HfWN2 (Pmm2) was studied in DFT (PBE), where its average DOS within approximately ±0.4 eV of the Fermi level equals 0.077 states/eV per atom and its energy per atom referenced to the P6̄m2-ordered phase with 25% unlike pairs equals -63.52 meV atom⁻¹.

dicopper sulfide (Cu₂S) (I4₁/amd) (+2.25% biaxial strain parallel to (001)) was studied in PET-MAD-S 1.6 (machine-learned potential), where its elastic strain energy equals 3.943 meV atom⁻¹ and its average in-plane stress (σxx + σyy)/2 (tensile > 0) equals 1.825 GPa.

Within DFT (PBEsol), an ultrathin sheet of ZrPtS₂Se₂ (+1.6% in-plane biaxial strain) is found to have an elastic strain energy of 4.612 meV atom⁻¹, an average in-plane stress (tensile positive) of 1.325 N/m and a hole effective mass (harmonic mean over directions) of 0.616 m0.

hexagonal tripotassium antimonide (under an applied pressure of 1.5 GPa) was studied in vdW-DF-cx, where its V/N equals 38.6 Å³/atom. In the lab, K3Sb (P63/mmc) at ambient pressure shows a volume of 42.02 Å³/atom (diffraction).

TiHfCN (R3m) (+1.5% uniaxial strain parallel to [0001]) was studied in DFT (PBEsol), where its length of lattice vector a equals 3.116 Å, its unit-cell parameter c equals 15.48 Å, its density equals 9.663 g/cm3, its average nearest-neighbor distance ⟨dNN⟩ equals 2.192 Å, its minimum first-shell distance around Hf equals 2.248 Å and its longest Hf bond length in the first coordination shell equals 2.249 Å.

Within r2SCAN meta-GGA, MgCd₂Se₃ (P2₁) (+0.5% uniaxial strain parallel to [010]) is found to have a CBM effective mass of 0.15 m0.

β-NaS (P63/mmc) (+1.5% biaxial strain in the (11-20) plane) was studied in DFT (PBEsol) (remark: doubtful), where its hole effective mass (harmonic mean over directions) equals 0.897 m0.

Mg3HgS2Se2 (Cm) (on the lattice of Cd3HgS2Se2) was studied in r2SCAN meta-GGA, where its calculated minimum direct band gap equals 1.540 eV.

Within PBE+SOC, MgCdZn₂Te₄ (Pm) is found to have a formation enthalpy of -0.47 eV atom⁻¹.

ThSn (Pm3̄m) was studied in r2SCAN meta-GGA, where its density equals 9.974 g/cm3, its average nearest-neighbor distance ⟨dNN⟩ equals 3.360 Å, its length of lattice vector a equals 3.880 Å and its mean distance between the tin site and the 8 closest atoms equals 3.360 Å.

Within PBE+rVV10L, Ge₅Si₁₁ (Pm) is found to have a CBM effective mass of 0.27 m0.

Within PBE+D3(BJ), Hf2S3Se (P3m1) is found to have a calculated minimum direct band gap of 1.347 eV.

Within HSE06@PBE, yttrium orthoniobate (YNbO₄) (P2₁) (-1.6% biaxial strain parallel to (100)) is found to have a calculated band gap of 4.46 eV. In the lab, unstrained YNbO4 (C2/c) shows a band gap of 4.1 eV (powder, absorption edge and luminescence excitation).

Within PET-OMat-S (machine-learned potential), diindium trisulfide (In₂S₃) (Cc) is found to have a V/N of 27.9 Å³/atom. When In2S3 (R-3c) is measured, the volume is 21.83 Å³/atom (diffraction).

Cu2ZnSnS4 (I-4) (+3% biaxial strain in the (001) plane) was studied in DFT (PBE), where its V/N equals 21.0 Å³/atom. Experimentally, unstrained Cu2ZnSnS4 (I-4) has a volume of 20.02 Å³/atom (293 K, diffraction).

TiMo₃S₄Se₄ (Pmm2) was studied in r2SCAN meta-GGA (remark: doubtful: the average over energy may be far from the value at the Fermi level itself, and can even change the other way), where its average DOS within approximately ±0.4 eV of the Fermi level equals 0.292 states/eV per atom.

Ge2SiN4 (I-42d) (-3% uniaxial strain along [100]) was studied in PBE+D3, where its calculated band gap equals 2.50 eV.

Within HSE06@PBE, Li2NbPO6 (R3) is found to have a calculated minimum direct band gap of 5.225 eV.

Within r2SCAN meta-GGA, PdCd3 (Pm-3m) is found to have a bulk modulus of 95 GPa.

Cs₂LiInBr₆ (P4/mmm) was studied in DFT (PBEsol), where its hole effective mass (harmonic mean over directions) equals 1.299 m0.

An ultrathin sheet of boron nitride (BN) (+2.25% in-plane biaxial strain) was studied in Tersoff (force field), where its lowest optical phonon frequency at Γ (imaginary shown as negative) equals 893.9 cm⁻¹.

barium vanadium trisulfide (BaVS₃) (P6₃/mmc) (shear strain of +4.5% between the [0001] and [11̄00] directions) was studied in optB88-vdW, where its magnetic moment equals 0.14 μB/atom.

Within HSE06@PBE, Hf₃ZrO₈ (P4̄2m) (-3% uniaxial strain parallel to [001]) is found to have a calculated minimum direct band gap of 6.167 eV.

Within AM05, In₅P₃As₂ (R3m) (remark: doubtful: the gap is so narrow that the bands may be crossed or inverted) is found to have a calculated minimum direct band gap of 0.105 eV. Experimentally, In5P3As2 (alloy, F-43m) has a band gap of 0.93 eV (film, 4 K, photoluminescence).